formula, space group, system, functional, remark, result, observed
spinel CdYb2S4, -, -, revPBE, -, Yb spin magnetic moment ms 0.49 Bohr magnetons, -
γ′-Fe4N, Pm-3m, -, PBEsol, -, atomic volume 10.0 Å³/atom, Fe4N (P-43m): volume 10.89 Å³/atom (diffraction)
hexagonal perovskite Ta4Ba5O15, -, -, r2SCAN+rVV10, -, a-axis lattice constant 5.780 angstrom; c lattice constant 11.781 angstrom, "a = 5.789, c = 11.82 Å (298 K, diffraction)"
LuNiSi3, Cmmm, -, LDA, -, longitudinal velocity of sound 6.19 km/s; shear wave velocity 3.68 km/s; TD 491 K, -
α-Cd3P2, P42/nmc, -, revPBE+D3, -, atomic volume 23.0 Å³/atom, Cd3P2 (Pn-3m): volume 22.25 Å³/atom (diffraction)
enargite-type Cu3PS4, -, -, r2SCANh, -, ΔHf -0.41 eV per atom, -
β-Mg2Si, -, -, rVV10, -, isotropic modulus of rigidity 45.1 GPa; isotropic Young's modulus 106 GPa; isotropic Poisson's ratio 0.170; C11 114 GPa; C12 22.8 GPa; C13 22.8 GPa, "shear modulus 47.6 GPa (Voigt average from measured stiffnesses), Young's modulus 120 GPa (antifluorite), Poisson's ratio 0.18, C11 121 GPa (single crystal, 298 K, adiabatic), C12 22 GPa"
TeCl4, C2/c, -, vdW-DF-cx, -, atomic volume 30.9 Å³/atom, "volume 29.59 Å³/atom (173 K, diffraction)"
vulcanite CuTe, -, -, r2SCANh, -, ΔHf -0.11 eV per atom, "formation enthalpy -23.5 kJ/mol (give or take 0.016, at 298 K, from the electromotive force of cells)"
ReO3-type ScF3, -, -, r2SCAN+D4, -, ε(0) 7.4, -
GdK3F6, P2_1/c, -, r2SCAN, -, cohesive energy per atom 4.71 eV per atom, -
NiGd, Cmcm, -, vdW-DF3-opt2, -, atomic volume 19.9 Å³/atom, volume 20.66 Å³/atom (diffraction)
TbB4, P4/mbm, -, PBE0, -, ΔHf -0.66 eV per atom, -
cubic LaH2, -, -, vdW-DF2, -, atomic volume 16.0 Å³/atom, volume 15.00 Å³/atom (diffraction)
BaMn2Sb2, I4/mmm, -, PBE+D3, D3 may have made this false, theoretical bandgap energy 0.09 eV, "band gap 0.41 eV (tetragonal ThCr2Si2-type, four-probe electrical resistivity)"
monoclinic HfO2, -, r2SCAN-optimized structure, CAM-B3LYP, -, theoretical Eg (direct) 8.99 eV, "smallest direct gap 5.61 eV (monoclinic, powder, 300 K, diffuse reflectance)"